SCAN predicts that tetragonal BaSrZr2O6 [P4/mmm] (remark: doubtful: it includes the strain energy of another functional's geometry) has an E_form of -3.66 eV atom⁻¹.

LDA predicts that trigonal NbSnS3Se [P3m1] has a DOS near EF (about ±0.2 eV) of 0.419 states/eV per atom.

PET-OMat-S+D3(BJ) (machine-learned potential) gives tetragonal CsNaMgSe2 [P-4m2] a cell volume per atom of 31.6 Å³ per atom.

LDA gives graphite (C) [P63/mmc] (ε_biax = +0.5% in the (0001) plane) an energy relative to the unstrained structure of 1.568 meV per atom and an average in-plane stress (tensile positive) of 6.432 GPa.

PBE predicts that orthorhombic CdSb [Pbca] (ε_biax = -1% in the (010) plane) has a maximum first-shell Sb–neighbour separation r_max of 3.155 Å and an εzz (z normal to the (010) plane) of 0.828 %.

PBEsol gives monoclinic In2Ga3N5 [C2] a computed smallest direct gap of 0.633 eV. Measurements on In2Ga3N5 (alloy, P63mc) find a band gap of 2.05 eV (film, optical transmission).

LDA predicts that half-Heusler TiPtGe [F-43m] (remark: without LO-TO splitting) has a top zone-centre optical mode of 254 1/cm.

PBEsol predicts that hexagonal GdAgGe [P-62m] (+1.6% biaxial strain parallel to (0001), zero out-of-plane strain) has a total magnetic moment per atom of 2.35 μB/atom.

PBEsol+D3(BJ) gives rock-salt GeC [Fm-3m] an E_form of 1.06 eV atom⁻¹.

TPSS predicts that monoclinic GeSiO4 [P21] (ε_biax = -3.6% in the (100) plane) has a directional harmonic mean hole mass ⟨1/mh*⟩⁻¹ of 2.774 mₑ.

PET-MAD-S 1.6+D3(BJ) (machine-learned potential) gives trigonal Al3AsSb2 [P3m1] (ε_biax = +1.5% in the (11-20) plane) a lowest zone-center optical phonon frequency (negative if imaginary) of 48.90 1/cm.

PBEsol gives orthorhombic Cu6InBi [Pmm2] (+3.6% biaxial strain parallel to (001), zero out-of-plane strain) a DOS near EF (about ±0.2 eV) of 0.310 states/eV per atom.

PBE predicts that an isolated sheet of VSnS4 has an electron work function of 6.07 eV.

r²SCAN predicts that orthorhombic K4HfCO6 [Imm2] (remark: doubtful) has a directional harmonic mean hole mass ⟨1/mh*⟩⁻¹ of 7.526 mₑ.

r²SCAN gives BaCaMnF6 [Aea2] a largest atomic spin magnetic moment of 4.610 μB.

PW91 predicts that ZrTiN2 [P-6m2] has a DOS near EF (about ±0.2 eV) of 0.289 states/eV per atom and a mean magnitude of the group velocity on the Fermi surface of 4.069 10⁵ m/s.

r²SCAN predicts that orthorhombic Sc3AlGaN5 [Imm2] (ε_biax = +2.25% in the (010) plane) has an energy relative to the unstrained structure of 13.80 meV per atom and an average in-plane stress (tensile positive) of 8.949 GPa.

PBE predicts that rhombohedral Au2AgSn3 [R-3c] has a cell volume per atom of 23.9 Å³ per atom.

PET-OMat-S (machine-learned potential) predicts that trigonal GaAlNP [P3m1] has a C44 of 51.93 GPa.

optB88-vdW gives SnMoSe4 [P-6m2] a lowest zone-center optical phonon frequency (negative if imaginary) of 29.44 1/cm.

PBE predicts that rock-salt HfC (-3% axial strain in the [001] direction) has a cell volume per atom of 12.4 Å³ per atom.

PET-OMat-S (machine-learned potential) predicts that monoclinic SnGe7Si4 [Cm] has a cell volume per atom of 23.5 Å³ per atom.

PBEsol gives monoclinic CdIn2SnSb4 [Cm] (+1.5% biaxial strain parallel to (001), zero out-of-plane strain) an average nearest-neighbor distance of 2.829 Å, a smallest first-neighbour distance of cadmium of 2.799 Å and a maximum first-shell Cd–neighbour separation r_max of 2.872 Å.

HSE06 gives an isolated sheet of ZrAsBr (remark: doubtful) an ionization potential of 6.71 eV.

PBE+U predicts that LaMn3F15 [R3m] has a unit-cell parameter a of 12.77 Å and a c-axis lattice parameter of 5.747 Å.

PBE gives Pr4Ni7Si6 [Im-3m] a cell volume per atom of 17.0 Å³ per atom.

PBEsol predicts that alpha-BiFeO3 (+3.6% biaxial strain parallel to (0001), zero out-of-plane strain) has a total magnetic moment per atom of 0.00 μB/atom. Experiment gives BiFeO3 (perovskite) a saturation moment per atom of 0.01 μB (in a saturating field, 5 K, weak ferromagnetism of canted antiferromagnet, epitaxial film, SQUID magnetometry).

PBE+D3(BJ) gives hexagonal WMoSe4 [P-6m2] (ε_biax = -1.6% in the (0001) plane) a unit-cell parameter a of 3.227 Å, a c-axis lattice parameter of 12.84 Å, a D_calc of 8.541 g/cm3, an average nearest-neighbor distance of 2.523 Å, a smallest first-neighbour distance of tungsten of 2.527 Å and a maximum first-shell W–neighbour separation r_max of 2.527 Å.

PBE gives rhombohedral K2TaNbO6 [R3m] a cell volume per atom of 13.2 Å³ per atom.

PBE predicts that Ni4AgCuSn2 [R-3m] (-0.8% biaxial strain in the (0001) plane) has a unit-cell parameter a of 4.267 Å, a c-axis lattice parameter of 21.36 Å, a D_calc of 9.520 g/cm3, an average nearest-neighbor distance of 2.579 Å, a smallest first-neighbour distance of tin of 2.582 Å and a maximum first-shell Sn–neighbour separation r_max of 3.045 Å.

EAM (force field) gives hcp Fe [P63/mmc] (+3% uniaxial deformation along [11-20], cell otherwise fixed) an energy relative to the unstrained structure of 3.335 meV per atom and a stress along the uniaxial loading direction (positive for tension) of 3.304 GPa.

HSE06 gives an isolated sheet of GaTe a computed bandgap of 2.27 eV.